DFT results

[PBE0] tetragonal perovskite BaTiO3, biaxially strained by +1% in the (100) plane: calculated smallest direct gap = 4.556 eV; vs experiment: unstrained BaTiO3 (tetragonal, P4mm): smallest direct gap 3.05 eV (single crystal, 298 K, from k^2 extrapolation, optical absorption edge)
[PET-OMat-S (machine-learned potential)] As2 Ga4 P1 Sb1 in Amm2: shear modulus (Hill average) = 36.09 GPa, Young's modulus (Hill average) = 89.35 GPa, Poisson's ratio (Hill average) = 0.238, Vickers hardness (empirical estimate) = 5.449 GPa, longitudinal speed of sound in a polycrystal = 4.624 km/s, transverse speed of sound in a polycrystal = 2.712 km/s
[GFN1-xTB (tight binding)] GeSi6C7 in R3m: volume = 12 Å³/atom
[GW (G₀W₀@PBE)] InAlN2 in P-4m2: calculated band gap = 2.1 eV; vs experiment: Al0.5In0.5N (alloy, wurtzite, P63mc): optical gap 2.56 eV (film, sputtered on sapphire, degenerate n-type 10^20-10^21 cm-3, Burstein-Moss shifted)
[DFT-PBE] Al2 In3 N6 Sc1 in P31m: elastic Debye temperature = 484.7 K
[DFT-PBEsol] Ga1 Mn1 Ni2 in I4/mmm, ε = +3% along [100], all other strain components zero: mean distance to the nearest neighbour = 2.498 Å, shortest distance from Ni to its first shell of neighbours = 2.496 Å, longest distance from Ni to its first shell of neighbours = 2.678 Å
[GW (G₀W₀@PBE)] cuprite (Cu2O), under 2 GPa: calculated smallest direct gap = 1.264 eV; vs experiment: Cu2O (cubic, Pn-3m) at ambient pressure: band gap 2.17 eV (298 K)
[PET-OMat-S (machine-learned potential)] Co1 Mn1 Si1 in P63/mmc: volume = 11 Å³/atom; vs experiment: Co1 Mn1 Si1 (Pnma): volume 12.27 Å³/atom (diffraction)
[PBE+U] Gd2 Ru1 Tm1 in Pnma: lattice constant a = 7.287 Å, lattice constant b = 9.399 Å, lattice constant c = 6.302 Å
[PET-OMat-S (machine-learned potential)] ordered TiGa0.5Al0.5 in Pmm2, [100] axis strained uniaxially by +3%: volume = 16 Å³/atom
[DFT-PBEsol] TiSnSe4, sheet, -0.75% biaxial strain in its plane: lowest optical phonon at the zone centre (negative if imaginary) = 18.82 cm⁻¹
[SCAN] Ag5 In1 Sb1 Sn1 in Pmm2, ε_biax = +3% in the (001) plane, all other strains zero: density of states within about 0.2 eV of the Fermi level = 0.279 states/eV per atom